At the TASK level, Mg3Cd3S5Se (Pm) shows a computed width of the largest electronic gap close to EF of 3.195 eV and a computed gap between the highest occupied and lowest unoccupied levels of 3.195 eV.

At the LDA level, MgZn6O7 (I-4m2) shows a computed width of the largest electronic gap close to EF of 0.839 eV and a computed gap between the highest occupied and lowest unoccupied levels of 0.839 eV.

According to HSE06, P_N (site 4 of 5) in RbCN5O2 (No. 1) (1 in 20) has a computed width of the largest electronic gap close to EF of 3.814 eV and a computed gap between the highest occupied and lowest unoccupied levels of 3.814 eV.

At the HSE06 level, Al4PAs3 (No. 121) shows a computed width of the largest electronic gap close to EF of 2.050 eV and a computed gap between the highest occupied and lowest unoccupied levels of 2.050 eV.

As measured, undoped YCuO2 (phase not stated) has an optical gap of 3.5 eV. At the HSE06 level, P_Cu in 2H-YCuO2 (1 in 8) shows a computed width of the largest electronic gap close to EF of 1.573 eV, a computed gap between the highest occupied and lowest unoccupied levels of 1.573 eV, a total magnetic moment per cell of 2 μ_B and a maximum local spin moment of 0.499 μ_B.

At the AM05 level, In2Al2PAs3 (No. 38) shows a computed width of the largest electronic gap close to EF of 0.851 eV and a computed gap between the highest occupied and lowest unoccupied levels of 0.851 eV.

According to HSE06, Si_As in Cs2Sr2PAs (No. 99) (12.5% Si) has a computed width of the largest electronic gap close to EF of 0.941 eV, a computed gap between the highest occupied and lowest unoccupied levels of 0.941 eV and a total magnetic moment per cell of 1 μ_B.

According to HSE06, Au_Cd in stannite Cu2CdSnTe4 (1 in 4) has a computed width of the largest electronic gap close to EF of 0.551 eV and a computed gap between the highest occupied and lowest unoccupied levels of 0.000 eV.

According to PBE0, In_Ga (site 1 of 2) in Ga3AlP4 (No. 20) (1 in 12) has a computed width of the largest electronic gap close to EF of 2.941 eV and a computed gap between the highest occupied and lowest unoccupied levels of 2.941 eV.

According to HSE06, a neutral H interstitial in CdMnBr4 (R-3m) (24-atom cell) has a computed width of the largest electronic gap close to EF of 2.801 eV, a computed gap between the highest occupied and lowest unoccupied levels of 2.801 eV, a total magnetic moment per cell of 19 μ_B and a maximum local spin moment of 4.577 μ_B.

When undoped ZnS (6H, P63mc) is measured, the band gap is 3.84 eV. According to HSE06, Sb_S (site 1 of 3) in 6H-ZnS (No. 186) (1 in 24) (remark: doubtful: the run may have ended in a false, metastable or unconverged electronic or spin state) has a computed width of the largest electronic gap close to EF of 1.801 eV, a total magnetic moment per cell of 0.000 μ_B and a maximum local spin moment of 0.000 μ_B.

At the HSE06 level, Ni_Co^0 in Rb2Co2NiS4 (No. 69) (36-atom cell) shows a computed width of the largest electronic gap close to EF of 2.059 eV, a computed gap between the highest occupied and lowest unoccupied levels of 2.059 eV, a total magnetic moment per cell of 7 μ_B and a maximum local spin moment of 1.074 μ_B.

At the PBEsol level, P_Sb in chalcopyrite ZnSiSb2 (1 in 32) shows a computed width of the largest electronic gap close to EF of 0.413 eV and a computed gap between the highest occupied and lowest unoccupied levels of 0.413 eV.

Experimentally, undoped Zn2SiO4 (willemite, R-3) has a band gap of 5.4 eV. At the r2SCAN+rVV10 level, Ge_Zn in Zn2SiO4 phase II (1 in 8) shows a computed width of the largest electronic gap close to EF of 2.187 eV and a computed gap between the highest occupied and lowest unoccupied levels of 2.187 eV.

At the r2SCAN+rVV10 level, P_O (4-fold site) in YAlO3 perovskite (8.33% P) shows a computed width of the largest electronic gap close to EF of 3.637 eV and a computed gap between the highest occupied and lowest unoccupied levels of 0.000 eV.

According to DD-RSH-CAM, ZnInNO (No. 29) has a computed width of the largest electronic gap close to EF of 1.632 eV and a computed gap between the highest occupied and lowest unoccupied levels of 1.632 eV.

At the SCAN0 level, K2CaSn2S4 (C2/m) shows a computed width of the largest electronic gap close to EF of 2.393 eV and a computed gap between the highest occupied and lowest unoccupied levels of 2.393 eV.

According to optB88-vdW, CaMg6ZnO8 (No. 123) has a computed width of the largest electronic gap close to EF of 2.983 eV and a computed gap between the highest occupied and lowest unoccupied levels of 2.983 eV.

At the HSE06 level, Pb_Cu in AgCuInGaSe4 (No. 82) (1 in 4) shows a computed width of the largest electronic gap close to EF of 0.829 eV and a computed gap between the highest occupied and lowest unoccupied levels of 0.000 eV.

According to GW (G0W0@r2SCAN), Zn3Al2Zr3N8 (No. 8) has a computed width of the largest electronic gap close to EF of 2.863 eV and a computed gap between the highest occupied and lowest unoccupied levels of 2.863 eV.

According to AM05, Bi2WO6 (No. 136) has a computed width of the largest electronic gap close to EF of 1.472 eV and a computed gap between the highest occupied and lowest unoccupied levels of 1.472 eV.

Experimentally, CdSe (P63mc) has a band gap of 1.74 eV (300 K). According to sX-LDA, wurtzite CdSe has a computed width of the largest electronic gap close to EF of 1.289 eV and a computed gap between the highest occupied and lowest unoccupied levels of 1.289 eV.

According to HSE06, Sc12TiCu13O26 (No. 148) (remark: doubtful) has a computed width of the largest electronic gap close to EF of 2.329 eV.

At the HSE06 level, H_O in Be2BO3F (No. 167) (1 in 18) shows a computed width of the largest electronic gap close to EF of 3.750 eV, a computed gap between the highest occupied and lowest unoccupied levels of 2.328 eV, a total magnetic moment per cell of 1 μ_B and a maximum local spin moment of 0.040 μ_B.

Experiment gives SnSSe (alloy, P-3m1) a band gap of 1.59 eV (nanostructure, diffuse reflectance). At the RS-DDH level, V_Se^0 in SnSSe (No. 186) (24-atom cell) shows a computed width of the largest electronic gap close to EF of 0.961 eV and a computed gap between the highest occupied and lowest unoccupied levels of 0.961 eV.

According to LDA, H_i^0 in KAt (No. 225) (32-atom cell) has a computed width of the largest electronic gap close to EF of 1.148 eV and a computed gap between the highest occupied and lowest unoccupied levels of 1.148 eV.

At the PBE0 level, Fe_Bi in Bi2O2Se (No. 139) (1 in 10) shows a computed width of the largest electronic gap close to EF of 1.745 eV, a computed gap between the highest occupied and lowest unoccupied levels of 1.745 eV, a total magnetic moment per cell of 5 μ_B and a maximum local spin moment of 4.024 μ_B.

According to r2SCAN, Ag3PSe4 (No. 31) has a computed width of the largest electronic gap close to EF of 0.782 eV and a computed gap between the highest occupied and lowest unoccupied levels of 0.782 eV.

According to ωB97X, AgCdAlTe3 (No. 8) has a computed width of the largest electronic gap close to EF of 5.675 eV and a computed gap between the highest occupied and lowest unoccupied levels of 5.675 eV.

According to HSE06, N_S in Rb2TaSCl5 (No. 107) (1 in 4) (remark: doubtful) has a computed width of the largest electronic gap close to EF of 1.774 eV.

At the HSEsol level, V_N^0 (next to 3 Al and 1 In) in ScInAl2N4 (No. 156) (32-atom cell) (remark: doubtful) shows a computed width of the largest electronic gap close to EF of 2.125 eV, a total magnetic moment per cell of 0.500 μ_B and a maximum local spin moment of 0.034 μ_B.

At the r2SCAN level, V_Cd^0 (site 6 of 7) in Cd7ZnS7Te (No. 160) (48-atom cell) shows a computed width of the largest electronic gap close to EF of 0.909 eV and a computed gap between the highest occupied and lowest unoccupied levels of 0.000 eV.